PBEsol gives titanium chromium hydride (TiCrH) (Amm2) (remark: without LO-TO splitting) a highest zone-center phonon frequency of 1798 cm⁻¹.
PBEsol predicts that Ga2AlInO6 (R3) (remark: doubtful) has a hole mass (harmonic mean over directions) of 1.463 m_e.
PBEsol predicts that w-BN(10-10) surface (13.3 Å film) has a calculated band gap of 3.77 eV. Experiment gives bulk BN (hexagonal, P63/mmc) a band gap of 6.4 eV (approximate).
LDA gives Ni substituting for Cu (next to 6 Al and 4 Co) in CoCuAl2 (Cmmm) (1 in 9) (remark: doubtful) a density of states within about 0.4 eV of the Fermi level of 0.625 states/eV per atom.
PBE gives a (010) slab of hafnium titanium silicide (HfTiSi4) (Amm2) (3.6 Å film) a work function of 4.52 eV.
PBEsol gives Li2ClF(110) surface (P4/mmm) (9.5 Å film) (remark: doubtful: the cells may differ in a second way, such as a distortion that only some of them made, so their differences needn't come from the stated change) a calculated smallest direct gap of 6.290 eV.
r2SCAN gives GeSiN2O(100) surface (P21) (9.6 Å film) (remark: doubtful: it includes the strain energy of another functional's geometry) a surface energy of 1.83 J/m².
r2SCAN predicts that the (110) surface of HfZrO4 (I41/a) (7.1 Å film) has an electron affinity of 2.04 eV.
PBE+D3(BJ) predicts that a neutral O vacancy (site 5 of 6) in SnSiGeO6 (P1) (27-atom cell, from the pure elements) (remark: doubtful: it includes the strain energy of another functional's geometry) has a formation energy of 3.67 eV.
rigid-ion Morse (force field) predicts that SnGeSi4O12 (C2) has a shear modulus (Hill average) of 79.88 GPa, a Young's modulus (Hill average) of 200.8 GPa, a highest zone-centre vibration of the computed cell of 1043 cm⁻¹, an energy of mixing from SnSi2O6 and GeSi2O6 in the C2/c structure of 6.574 meV/atom, a Poisson's ratio (Hill average) of 0.257 and a longitudinal speed of sound in a polycrystal of 7.873 km/s.
SevenNet-l3i5+D3(BJ) (machine-learned potential) gives a neutral native O interstitial (O_i) in NbTaLiNaO6 (R3) (40-atom cell, from the pure elements) a formation energy of 1.48 eV.
PBEsol gives yttrium hafnium carbide (YHfC4) (Pmmm) a formation energy of 0.19 eV per atom.
LDA predicts that a free-standing 2D crystal of orthorhombic GeS (2 layers) has an ionization potential of 4.83 eV. Experimentally, GeS (orthorhombic (GeS-type, Pnma)) has an ionisation energy of 5.7 eV (photoemission).
PBE gives rhombohedral FeBiO3 (remark: not the ground state; doubtful) a density of states within about 0.4 eV of the Fermi level of 0.566 states/eV per atom.
PET-OMAD-S (machine-learned potential) gives wurtzite GaAs(11-20) surface (P63mc) (6.0 Å film) a surface energy of 0.60 J/m². When GaAs (zinc-blende, F-43m) is measured, the surface energy is 0.86 J/m² ((110) face).
MS2 gives AlMoB MAB phase(001) surface (7.7 Å film) (remark: doubtful: it includes the strain energy of another functional's geometry) a surface energy of 3.05 J/m².
HSE06@PBE gives a (11-20) slab of thallium yttrium sulfide (TlYS2) (R-3m) (7.9 Å film) an ionization potential of 5.21 eV.
PBEsol gives a neutral Al-site vacancy (VAl) (site 2 of 3) in gallium aluminum oxide (GaAl3O6) (R3) (40-atom cell) a net spin moment of the cell of 3 μB and a largest spin moment on one atom of 0.341 μB.
PET-OMAD-S (machine-learned potential) gives TiNbCN (I-4m2) a shear modulus (Hill average) of 166.5 GPa, a Young's modulus (Hill average) of 413.6 GPa, a highest zone-centre vibration of the computed cell of 717.5 cm⁻¹, an energy of mixing from TiNbN2 and TiNbC2 in the P4/mmm structure of -39.50 meV/atom, a Poisson's ratio (Hill average) of 0.242 and a longitudinal speed of sound in a polycrystal of 8.516 km/s. Experiment gives TiNbCN (alloy, Fm-3m) a Young's modulus of 460 GPa (sound velocity) and a Poisson's ratio of 0.22 (sound velocity).
r²SCAN+D3(BJ) predicts that a free-standing 2D crystal of GaInSSe (R3m) (1 layer) has a cleavage energy of 0.18 J/m².
PBE gives RbMg2AsS (I-4m2) a volume of 31.1 Å³ per atom.
PET-OMat-S+D3(BJ) (machine-learned potential) gives WRb4SeO6 (P3) a volume of 23.4 Å³ per atom.
TPSS predicts that a Ti dopant on a vanadium site (Ti_V) in VNb4C2N3 (P-6m2) (1 in 4) has a density of states within about 0.4 eV of the Fermi level of 0.489 states/eV per atom, a net spin moment of the cell of 0.041 μB and a largest spin moment on one atom of 0.008 μB.
r2SCAN gives the (101) surface of rutile GeO2 (P42/mnm) (12.1 Å film) a surface energy of 1.77 J/m².
SevenNet-l3i5 (machine-learned potential) predicts that a (11-20) slab of pilsenite (Bi4Te3) (8.9 Å film) has a surface energy of 0.27 J/m².
SevenNet-l3i5 (machine-learned potential) gives a neutral Zn-site vacancy (VZn) (next to 3 S and 1 Se) in Zn2SSe (P3m1) (under +3% of biaxial strain in the (0001) plane, 36-atom cell, from the pure elements) a formation energy of 3.13 eV.
PBEsol gives scandium aluminum nitride (ScAlN2) (P4/mmm) a volume of 9.9 Å³ per atom.
PBE gives platinum nickel germanide (PtNiGe2) (P21/m) a density of states within about 0.2 eV of the Fermi level of 0.368 states/eV per atom.
PBE predicts that stannite SnZnCu2Se4 has a lattice constant a of 5.769 Å and a lattice constant c of 11.54 Å. As measured, it has a = 5.692 Å (polycrystal, powder X-ray diffraction).
PBEsol gives a free-standing 2D crystal of Ga2TeSe a mean in-plane Young's modulus of the sheet of 63.57 N/m.
PET-OMat-S (machine-learned potential) gives a Mg dopant on a Ca site (MgCa) in calcium gallium nitride (CaGaN) (P4/nmm) (1 in 8) a substitution energy of 1.19 eV.
PBE predicts that a (0001) slab of La3Sc intermetallic (P63/mmc) (8.5 Å film) has a work function of 3.21 eV.